Computed values

[revTPSS] Er2CdS4 spinel: cell parameter a = 11.165 Å [experiment: a = 11.135 Å (spinel)]
[r²SCAN] samarium bismuth tungsten oxide (SmBiW2O9) (space group #62) (remark: 4f levels left out): calculated direct band gap = 3.67 eV
[B3LYP] cubic BaTiO3: ΔEf = -3.35 eV per atom [experiment: BaTiO3 (P4mm): formation enthalpy = -1659.8 kJ/mol (298 K)]
[revPBE] chalcopyrite CdSiAs2 (space group #122): cell parameter a = 6.021 Å, unit-cell edge length c = 11.146 Å [experiment: a = 5.885, c = 10.881 Å (chalcopyrite, 298 K)]
[PBE0] potassium sodium tin selenide (K3NaSn3Se8) (space group #125): calculated direct band gap = 3.16 eV
[r2SCANh] Cr5Ge3 (space group I4/mcm): cell parameter a = 9.953 Å, unit-cell edge length c = 4.982 Å [experiment: a = 9.41, c = 4.783 Å (D8_m (W5Si3 type))]
[LAK] Cu3PS4 (space group Pmn21): volume = 18.1 Å³ per atom [experiment: volume = 17.52 Å³/atom (diffraction)]
[MS2] Ce3Pd3Bi4 intermetallic (space group #220): net magnetic moment μ = 0.00 μB per atom
[PBE+D3] cubic CsPbCl3 (space group Pm-3m): C33 = 55.7 GPa, C44 = 5.2 GPa, C66 = 5.2 GPa [experiment: C44 = 5.04 GPa (by ultrasound)]
[PBEsol-1/2] PrLuSe3 (space group Cmcm), on the r2SCAN+rVV10 structure (remark: 4f levels left out): calculated E_gap = 1.69 eV [experiment: band gap = 1.56 eV (powder, diffuse reflectance)]
[PBE0] L21 Pd2TiIn: ΔEf = -0.71 eV per atom
[vdW-DF-cx] lutetium silicide (LuSi) (space group #63): ΔEf = -0.85 eV per atom
[PBE0] cadmium chloride (CdCl2) (space group #166) (remark: the highest of several in any direction): zone-centre longitudinal optic mode frequency = 231 1/cm
[r2SCAN+U] thortveitite-type Mn2P2O7 (space group C2/m): volume = 11.5 Å³ per atom [experiment: volume = 11.45 Å³/atom (diffraction)]
[r2SCAN0] L12 ThRh3: cell parameter a = 4.077 Å [experiment: a = 4.148 Å (L1_2)]
[r2SCAN+rVV10] CeCoIn5 intermetallic (space group #123): volume = 22.6 Å³ per atom [experiment: volume = 22.80 Å³/atom (diffraction)]